DFT results

ordered Sr0.5Ca0.5SbAs (Pm); r2SCAN+rVV10; interband contribution to ε2 at 3 eV: 7.7; interband contribution to ε2 at 5 eV: 8.4
Ta2O5 (tantalum(V) oxide) (Cmcm); HSE06; calculated minimum vertical gap between the valence and conduction bands: 4.82 eV; calculated Eg^SOC: 4.67 eV; calculated lowest direct bandgap including spin-orbit interaction: 4.81 eV [observed: Ta2O5 (Amm2): band gap 4.0 eV (powder, diffuse reflectance); Ta2O5 (phase not stated): band gap 4.0 eV (approximate)]
Au5Sn4Sb (R-3m); r2SCAN; Au 5d electron count per atom (filled states): 9.6; centroid of the occupied Au 5d PDOS (EF = 0): -4.88 eV; Sn 5s electron count per atom (filled states): 1.7; centroid of the occupied Sn 5s PDOS (EF = 0): -7.00 eV; Sn 5p electron count per atom (filled states): 2.5; centroid of the occupied Sn 5p PDOS (EF = 0): -3.46 eV
ZrSe2 (P21/m); r2SCAN; Zr 4d electron count per atom (filled states): 2.6; Se 4p electron count per atom (filled states): 4.5; selenium 4p band centre (filled states only, valence band top at zero): -2.63 eV